[r2SCAN+SOC] Sr6AgCu in #163, Pd_Ag center, 1 in every 4 substituted: density of states within about 0.4 eV of the Fermi energy = 0.861 states/eV per atom
[DFT-PBEsol] LiSmTe2 in #166: density of states within about 0.4 eV of the Fermi energy = 2.101 states/eV per atom, spin polarisation of the electronic states near the Fermi level = 86.87 %, largest local spin magnetic moment μ_spin = 5.292 Bohr magnetons
[DFT (r2SCAN)] Mn3SnC in #221: density of states within about 0.4 eV of the Fermi energy = 0.579 states/eV per atom, spin polarisation of the electronic states near the Fermi level = -28.75 %, largest local spin magnetic moment μ_spin = 3.455 Bohr magnetons [lab value: ordered moment = 2.4 μB (cubic antiperovskite, powder, for Mn, neutron diffraction)]
[DFT-PBEsol] CuAuSn in #139, Li_Au center, 1 in every 10 substituted: density of states within about 0.4 eV of the Fermi energy = 0.306 states/eV per atom
[hybrid DFT (HSE06)] MgY2S3 in P-3m1, neutral S vacancy (next to 6 Y), 24-atom cell: density of states within about 0.4 eV of the Fermi energy = 0.277 states/eV per atom
[hybrid DFT (HSE06)] HfNi4P2 in #136, P_Ni^{0} center, supercell size: 28 atoms: density of states within about 0.4 eV of the Fermi energy = 0.356 states/eV per atom
[SOGGA] In2Se (indium(I) selenide) in #11: density of states within about 0.4 eV of the Fermi energy = 0.307 states/eV per atom
[DFT-PBEsol] Cu3AsS4 in #215, Mg_As center, 1 in every 4 substituted: density of states within about 0.4 eV of the Fermi energy = 0.465 states/eV per atom